Computed values

Task: estimate the PBEsol result for In5As2Sb3 (space group Imm2).
Answer: θD from the mean sound velocity 209.2 K

Q: What does rigid-ion Morse (force field) give for NaCl-type BaO (+1% biaxial strain parallel to (001))?
A: The lowest Γ-point phonon frequency excluding acoustic modes (imaginary reported as negative) is 254.3 1/cm.

Task: estimate the HSE06 result for MgCdSn2P2As2 (space group P1, #1).
Answer: theoretical band gap 1.21 eV

Task: estimate the vdW-DF result for AuSb (space group Cmcm, #63) (remark: doubtful: it relaxed to a cell whose proportions differ from the given one's by over 8%).
Answer: volume 26.6 A^3/atom

Q: What does r2SCAN give for Ti2CoAl2 (space group P-1, #2)?
A: The volume is 14.5 A^3/atom.

Task: estimate the optB88-vdW result for Ca2Au2AsP (space group P3m1).
Answer: volume 22.0 A^3/atom

Q: What does MGGAC give for TlPbTeI (space group R3m, #160)?
A: The directionally averaged hole effective mass (harmonic mean) is 0.339 m₀.

Task: estimate the r²SCAN+rVV10 result for LiNi4Sb (space group F-43m, #216).
Answer: volume 12.5 A^3/atom

Task: estimate the MACE-MPA-0 (machine-learned potential) result for spinel MgV2O4 (space group Fd-3m, #227) (remark: not the ground state).
Answer: volume 11.4 A^3/atom
When it is measured, the volume is 10.66 Å³/atom (diffraction).

Q: What does r2SCAN give for RbAu3Te2 (space group P-3m1, #164)?
A: The electron effective mass m* is 0.71 m₀.

Task: estimate the PBEsol result for KSrRhH6 (space group F-43m, #216).
Answer: Poisson's ratio νH in the Hill approximation 0.262, speed of sound (longitudinal, polycrystalline) 4.238 km/s, isotropic aggregate VS 2.405 km/s and θD from the mean sound velocity 343.0 K

Q: What does PET-MAD-S 1.6 (machine-learned potential) give for FrPtF6 (space group R-3m, #166) (+2% biaxial strain in (0001), no Poisson relaxation) (remark: doubtful: it relaxed to a cell whose proportions differ from the given one's by over 8%; without LO-TO splitting)?
A: The maximum zone-center phonon frequency (no LO-TO splitting) is 625 1/cm.